LDA gives SiGe(001) surface in C2/c (hydrogen-terminated film, 7.2 Å thick) a calculated direct band gap of 1.145 eV.

HSE06@PBE gives yttrium orthoniobate(001) surface in P2/c (film 7.9 angstroms in thickness) a calculated direct band gap of 5.706 eV. In the lab, bulk YNbO4 (monoclinic fergusonite, C2/c) shows a band gap of 4.55 eV (powder, UV-vis diffuse reflectance).

HSE03 gives InGaAs₂(112̄0) surface in P3m1 (film 8.4 angstroms in thickness) a calculated direct band gap of 1.591 eV. Measurements on bulk Ga0.5In0.5As (alloy, F-43m) find a band gap of 0.75 eV.

r2SCAN+rVV10 predicts that a sheet of MoSeTe in P6₃mc (2 monolayers) has a calculated direct band gap of 0.735 eV.

PBEsol gives chalcopyrite silver aluminum disulfide a calculated direct band gap of 1.832 eV. Measurements on it find a band gap of 3.13 eV (chalcopyrite).

HSE06@PBE gives In₃AlAs₄ in Cm a calculated direct band gap of 1.013 eV.

HSE06 predicts that wolframite-type ScNbO4 in P2/c has a calculated direct band gap of 5.170 eV. When it is measured, the band gap is 4.8 eV (monoclinic wolframite-type, powder, UV-vis diffuse reflectance).

LDA gives B6P in R-3m a calculated direct band gap of 2.472 eV.

HSE03 gives a sheet of GaNbS2Se2 in Pm (2 layers) a calculated direct band gap of 0.198 eV.

r2SCAN gives beta-NaFeO2-type magnesium silicon nitride(100) surface (film 13.3 angstroms in thickness) a calculated direct band gap of 2.718 eV. As measured, MgSiN2 (Pna21) has a smallest direct gap of 6.35 eV (film, optical transmittance).

HSE06@PBE gives a sheet of InTeI in P2₁/c (number of layers: 1) a calculated direct band gap of 2.796 eV.

PBEsol predicts that Na₃Cl₂Br(110) surface in I4/mmm (film 5.7 angstroms in thickness) has a calculated direct band gap of 4.802 eV.

r2SCAN gives Sc₄InN₅ in I4/mmm a calculated direct band gap of 0.617 eV.

TPSS gives Al₄AsSb₃(010) surface in Cm (film 8.6 angstroms in thickness) a calculated direct band gap of 1.186 eV.

PBE0@PBE predicts that a sheet of WMoSe₄ in C2/m (number of layers: 1) has a calculated direct band gap of 2.741 eV. In experiments on bulk WMoSe4 (alloy, P63/mmc), the smallest direct gap is 1.56 eV (optical absorption at room temperature).

LDA predicts that a sheet of lanthanum oxide iodide in P4/nmm (2 monolayers) has a calculated direct band gap of 3.643 eV. Experimentally, bulk LaOI (P4/nmm) has a band gap of 4.82 eV (powder, diffuse reflectance).